First-principles data

| Compound | Symmetry | Case | Functional | Remark | Result | experiment |
|---|---|---|---|---|---|---|
| orthorhombic HgPb₃Se₂Te₂ | Cmmm | - | GGA-PBEsol | - | V/N 29.7 Å³/atom | - |
| orthorhombic chlorine azide | Cmc2₁ | under an applied pressure of 4 GPa | HSE06+D3 | - | computed min. direct gap 3.547 eV; orientationally averaged effective hole mass (harmonic average) 5.368 m_e | - |
| hexagonal Ni₈AgIn₃ | P6̄m2 | - | PET-OMat-S (machine-learned potential) | - | softest optical mode frequency at q = 0 (negative if unstable) -72.77 cm-1 | - |
| orthorhombic Ru₃Ni | Pmm2 | (001)-plane biaxial strain: +0.75% | rev-vdW-DF2 | - | computed energy band gap 0.00 eV | - |
| ruthenium | - | under +2.25% shear between [11̄00] and [0001] | r²SCAN | - | computed energy band gap 0.00 eV | unstrained Ru (P63/mmc): band gap 0 eV (a metal, no gap) |
| hexagonal UPdIn | P6̄2m | - | optB88-vdW+SOC | - | net magnetic moment μ 0.65 μB/atom | saturation moment per atom 0.1 μB (ZrNiAl type, single crystal, square-up +-++- structure below 8.5 K, neutron diffraction) |
| rhombohedral LiNiC₂O₆ | R3̄ | - | WC | - | net magnetic moment μ 0.10 μB/atom | - |
| cubic MoRu₂Zn | Fm3̄m | - | GGA-PBEsol | - | second-order elastic constant C44 119.3 GPa; Poisson's ratio (Hill) 0.333; longitudinal wave speed cL in a polycrystal 6.084 km/s; S-wave velocity of the polycrystalline material 3.044 km/s; θD from the mean sound velocity 423.9 K | - |
| Mg3CdPbSeTe4 | Cm | - | DFT-LDA | doubtful | electron effective mass m* 0.52 m_e | - |
| Mg2NiGaO6 | R3 | +1% biaxial strain in the (0001) plane, other dimensions held | vdW-DF2 | - | D(E) averaged from about 0.2 eV below to about 0.2 eV above EF 0.557 states/eV per atom; spin polarization near EF -78.51 %; max. atomic spin moment ms 0.186 μB | - |
| LaYFe2CGe2 | Cm | - | r²SCAN | - | min. La–1NN distance 2.725 angstrom; distance from lanthanum to the furthest atom in its first coordination sphere 2.725 angstrom | - |
| tetragonal NbMn₄Mo₅ | P4/mmm | - | r²SCAN | doubtful | S-wave velocity of the polycrystalline material 2.415 km/s; θD from the mean sound velocity 329.5 K | - |
| triclinic Pt₄PdNi₇ | P1̄ | - | r²SCAN | - | D(E) averaged from about 0.4 eV below to about 0.4 eV above EF 1.097 states/eV per atom; spin polarization near EF -67.18 %; max. atomic spin moment ms 0.885 μB | - |
| Sr4AsBr5 | C2/m | - | r²SCAN | - | density ρ 3.740 g cm⁻³; avg. NN distance rNN 3.094 angstrom; a-axis length 19.38 angstrom; unit-cell parameter b 4.532 angstrom; c 8.744 angstrom; conventional unit-cell parameter β 107.5 deg | - |
| trigonal CsLiIrCl₆ | P312 | - | GGA-PBEsol | - | V/N 29.3 Å³/atom | - |
| monoclinic Ba₂Rh₂Zn | C2/c | - | GGA-PBEsol | - | D(E) averaged from about 0.2 eV below to about 0.2 eV above EF 0.416 states/eV per atom; ΔE (vs. R3̄m phase) 17.00 meV per atom | - |
| hexagonal palladium sulfide | P6₃/mmc | +2% (0001) biaxial strain, out-of-plane dimension fixed | GGA-PBEsol | - | avg. NN distance rNN 2.541 angstrom; min. Pd–1NN distance 2.541 angstrom; distance from palladium to the furthest atom in its first coordination sphere 2.824 angstrom | - |
| tetragonal LaNi₂C₄ | I4₁/amd | - | r²SCAN | - | density ρ 6.411 g cm⁻³; avg. NN distance rNN 1.916 angstrom; a-axis length 5.031 angstrom; c 12.46 angstrom; mean bond length between the C site and its 2 nearest neighbours 1.651 angstrom | - |
| Ti3Co2RuSi3 | Amm2 | - | MS0 | - | R(589 nm) 57.20 %; refractive index n (λ = 589 nm) 3.943; extinction coefficient k at 589 nm 3.524; refractive index n (λ = 193 nm) 1.949; extinction coefficient k at 193 nm 1.869 | - |
| TiFe5 | F-43m | - | r²SCAN | doubtful | density ρ 7.083 g cm⁻³; avg. NN distance rNN 2.518 angstrom; a-axis length 6.744 angstrom; average first-shell bond length around the Fe site 2.561 angstrom | - |
| trigonal Mn₃Co₅Pd₂ | P3m1 | - | GGA-PBEsol | - | net magnetic moment μ 0.55 μB/atom | - |
| PdSe | Fm-3m | - | PBEsol+DMFT | - | largest long-lived d-shell local moment in the paramagnetic state 0.067 μB; maximum short-time (τ = 0) d-shell moment 0.896 μB; quasiparticle mass enhancement 1/Z 1.108 | - |
| rhombohedral LuSc₃O₆ | R3̄ | - | GGA-PBEsol | doubtful | orientationally averaged effective hole mass (harmonic average) 1.220 m_e | - |
| tetragonal lithium disulfide | I4/mmm | - | HSE | - | orientationally averaged effective hole mass (harmonic average) 0.772 m_e | - |